Calculated properties

compound, space group, system, theory, result, experiment
Mg3Sn2ZnO6, P4mm, at 3 GPa, HSE06+D3, calculated band gap 2.41 eV, -
InSnCu2, "P-3m1, #164", P-3m1 atomic arrangement with 25% mixed pairs, r2SCAN+SOC, density of states within about 0.4 eV of the Fermi energy 0.343 states/eV per atom, -
SrCuSe2, "Cmcm, #63", "biaxially strained by +2.4% in the (001) plane, cell otherwise fixed", PBEsol+DMFT, largest long-lived d-shell local moment in the paramagnetic state 0.005 μ_B; maximum equal-time d-shell moment 0.421 μ_B; quasiparticle mass renormalization 1.006, -
C10H8I2N2Pt, C2/c, at 4 GPa, rVV10, mean atomic volume 10.9 Å^3/atom, "C10H8I2N2Pt (C2/c) at ambient pressure: volume = 13.24 Å³/atom (295 K, diffraction)"